Volume, by material and method

SrFe2O4 (P21/c). Calculations give 14.42 Å³/atom with r2SCAN+U and 14.03 Å³/atom with r2SCAN. In the lab it is 14.32 Å³/atom (diffraction).

Ba3(UO2)2(As2O7)(AsO4)2 (C2/c). Calculations give 15.48 Å³/atom with r2SCAN+rVV10 and 15.84 Å³/atom with r2SCAN. Measurements give 15.69 Å³/atom (293 K, diffraction).

C3H3MnNaO6 (P213). Calculations give 13.3 Å³/atom with r2SCAN+U+rVV10. Experiment gives 14.25 Å³/atom (153 K, diffraction).

C8H3B2Br4MnO3 (P-1). Calculations give 16.52 Å³/atom with r2SCAN+rVV10. Measurements give 17.44 Å³/atom (173 K, diffraction).

Cs9Tl4O3 (I23). Calculations give 38.64 Å³/atom with r2SCAN. In the lab it is 37.36 Å³/atom (298 K, diffraction).

ScOF (P21/c). Calculations give 12.3 Å³/atom with r2SCAN. Experiment gives 11.46 Å³/atom (diffraction).

CsCu2F5 (P21/c). Calculations give 15.39 Å³/atom with r2SCAN and 15.38 Å³/atom with r2SCAN+U. In the lab it is 15.53 Å³/atom (293 K, diffraction).

BaCdGe (P63/mmc). Calculations give 30.32 Å³/atom with PET-MAD-S 1.6 (machine-learned potential), 31.23 Å³/atom with PBE, 30.59 Å³/atom with r2SCAN, 28.43 Å³/atom with LDA and 29.4 Å³/atom with PBEsol. Measurements give 29.99 Å³/atom (diffraction).